compound, symmetry, case, theory, remark, result, lab value
Ge5Si7, Cm, -, rVV10, doubtful: it includes the strain energy of another functional's geometry, formation enthalpy 0.03 eV atom⁻¹, -
GdYSb2, R-3m, -, r²SCAN+D3(BJ), -, maximum atom-resolved spin moment 7.064 Bohr magnetons, -
CoPt3Si4, Cmc21, -, PBE, -, mean density of states in a window of roughly ±0.4 eV centred on E_F 0.248 states/eV per atom, -
GeP, -, "neutral P vacancy (site 3 of 3) in a sheet, 36-atom cell", PBE, -, height difference Δz between the highest and lowest atoms 5.038 Å; mean outward displacement of first-shell atoms from the defect site -0.153 Å; maximum host-atom displacement 0.301 Å, -
CrB-type calcium monosilicide, -, -, optB88-vdW, -, calculated band gap 0.00 eV, -
tricobalt tetrasulfide (Co3S4), I41/amd, "neutral N interstitial (N_{i}), 28-atom cell", PBE, -, mean density of states in a window of roughly ±0.4 eV centred on E_F 0.614 states/eV per atom, -
TaCo2, Fd-3m, -, PBEsol, -, unit-cell edge length a 6.638 Å, a = 6.752 Å (C15)
AuPt3, Pm-3m, -, PBE, -, cell volume per atom 16.1 Å³/atom, -
Mo3CrN4, P-3m1, "(10-10) surface, 4.9 Å film", r2SCAN, doubtful, γ_surf 1.75 J m-2, -
1T-TaS2, P-3m1, "sheet, 4 layers", SCAN, -, WF 5.18 eV, TaS2 (P-3m1): work function 5.2 eV
ZrHf4C5, C2/m, "(100) facet, 9.4 Å film", PET-MAD-S 1.6 (machine-learned potential), -, γ_surf 4.05 J m-2, -
Sn2GeSeTe2, P3m1, "(11-20) facet, 6.4 Å film", LDA, doubtful: it includes the strain energy of another functional's geometry, γ_surf 0.48 J m-2, -
NbTaLi2O6, R3, "Hg-for-Li substitution (Hg_{Li}) (site 1 of 2), 1 in 8", PBE, -, "unit-cell edge length a 5.292 Å; c-axis length 13.95 Å; ⟨d_NN⟩ (dopant site, 6-fold coordination) 2.516 Å; atomic volume change ΔΩ/Ω_0 3.943 %", -
Tl2KCsO2, P-1, "neutral native Cs interstitial (Cs_{i}), 36-atom cell", r2SCAN, -, maximum host-atom displacement 2.864 Å, -
Li6Cl4IBr, Cmmm, -, PBEsol+D3(BJ), -, transverse wave speed c_T in a polycrystalline solid 2.751 km s⁻¹; Debye temperature from elastic wave velocities 347.5 K, -
ScInGaAlSe6, R3, -, PBE, doubtful: it includes the strain energy of another functional's geometry, formation enthalpy -0.80 eV atom⁻¹, -
Cu3Au-type MnNi3, -, "(111) facet, 4.0 Å film", PBEsol, -, mean NN distance 2.417 Å; extent of the slab's atomic coordinates along the surface normal 2.229 Å; minimum interatomic distance 2.394 Å, -
AlGa3S6, R3, "Sn-for-Ga substitution (Sn_{Ga}) (site 2 of 3), 1 in 9", HSE06+D3(BJ), -, calculated energy gap between occupied and unoccupied states 0.000 eV, -
corundum-type gallium(III) oxide, -, "(0001) facet, 6.7 Å film", PBEsol, -, electron affinity 4.09 eV, Ga2O3 (β): electron affinity 4 eV (bulk)
TiGe2O6, C2, "(001) facet, 17.3 Å film", RPBE, -, calculated direct band gap 3.771 eV, -
NiCoSrAs2, I-4m2, -, SevenNet-l3i5 (machine-learned potential), -, elastic tensor component C44 27.47 GPa, -
ZnMgO2, P4/mmm, "neutral Zn vacancy (V_{Zn}), 32-atom cell, from the pure elements", SevenNet-l3i5 (machine-learned potential), -, E_f 3.54 eV, -
face-centered cubic platinum, -, "(110) facet, 4.2 Å film", RPBE+SOC, -, mean density of states in a window of roughly ±0.2 eV centred on E_F 1.863 states/eV per atom, -
HfSi2N4, Pm, -, LDA, doubtful: it includes the strain energy of another functional's geometry, formation enthalpy -1.36 eV atom⁻¹, -